{"compound": "InTe", "space_group": "P63/mmc", "method": "r2SCAN+rVV10", "volume [Å³ per atom]": 35.9, "expt.": "InTe (Fm-3m): volume = 29.22 Å³/atom (diffraction)"}
{"compound": "Ti2ZrS(130) surface", "space_group": "Cmcm", "method": "the study of adsorption in HSE06 (starting from r2SCAN's structures)", "adsorption energy of OH by HSE06 [eV]": -2.43, "adsorption energy of Cl by HSE06 [eV]": -2.83, "adsorption energy of Cl less that of OH by HSE06 [eV]": -0.402}
{"compound": "Nb3AlC", "space_group": "Cmcm", "method": "r2SCAN", "energy of formation [eV per atom]": -0.52}
{"compound": "Ru7B3", "space_group": "P63mc", "method": "LDA", "shear modulus [GPa]": 118, "Young's modulus [GPa]": 317}
{"compound": "ReSi", "space_group": "P213", "method": "PBEsol", "net moment [μB per atom]": 0.00}
{"compound": "MoTiN2", "space_group": "P-6m2", "method": "HSE06", "remark": "the magnetic order is undecided", "largest atomic moment [μB]": 0.16, "magnetisation [T]": 0.10, "lead of parallel spins over the best other order [meV per magnetic atom]": 7.4}
{"compound": "ZnCd7Te8", "space_group": "F-43m", "system": "As replacing Te", "method": "the study of a defect (r2SCAN+rVV10, against HSE06's band edges)", "defect's formation energy in mid-gap, under the growth that favours it [eV]": 0.47, "defect's formation energy in mid-gap on its cheapest site, under the growth that favours it [eV]": 0.42}
{"compound": "CdAuCa(100) surface", "space_group": "Pnma", "method": "r2SCAN", "work function [eV]": 2.87}
{"compound": "Ir3B2", "space_group": "Fdd2", "system": "isolated In impurity", "method": "r2SCAN", "heat of solution of In [eV]": 0.26, "heat of solution of In at saturation [eV]": 0.83, "change of volume by one atom of In [Å³]": 4.8}
{"compound": "SmPtGe2", "space_group": "Immm", "method": "r2SCAN", "bulk modulus [GPa]": 121}
{"compound": "CoTa5", "space_group": "Cmmm", "method": "r2SCAN", "shear modulus [GPa]": 76, "Young's modulus [GPa]": 202}
{"compound": "Ca4N2S(103) surface", "space_group": "I41/amd", "method": "r2SCAN+rVV10", "surface energy [J/m²]": 0.98}